Computed values

- CdCN2 in R-3m, Pt substituting for Cd, 1 in 16: MACE-MPA-0+D3(BJ) (machine-learned potential) substitution energy 2.07 eV
- Ag2SnSTe2 in Cmc21, (1 0 0) surface plane, 19.9 Å film: rev-vdW-DF2 calculated band gap Eg 0.23 eV
- Sc2Rh5P2 in P4/mmm, neutral Sc on the P site, 36-atom cell, from the pure elements: HSE06 hybrid DFT (remark: doubtful: it includes the strain energy of another functional's geometry) formation energy E_f 2.68 eV
- BaSrTaNbO6 in F-43m: DFT-LDA volume 13.1 A^3/atom
- chalcopyrite MgSiAs2: DFT (PBEsol) calculated largest spacing between adjacent energy levels near the Fermi level 1.066 eV, calculated HOMO-LUMO gap 1.066 eV; vs measured: band gap 1.83 eV
- Ag5Al3 in R3m, (11-20) surface plane, 4.4 Å film: HISS N(E) within ~0.2 eV of EF 0.417 states/eV per atom
- Zr2Ga in P63/mmc, neutral Ga vacancy, 36-atom cell: DFT (PBEsol) N(E) within ~0.4 eV of EF 1.005 states/eV per atom
- NbSi2 in P3112: r2SCAN meta-GGA cell parameter a 4.796 Å, unit-cell parameter c 6.579 Å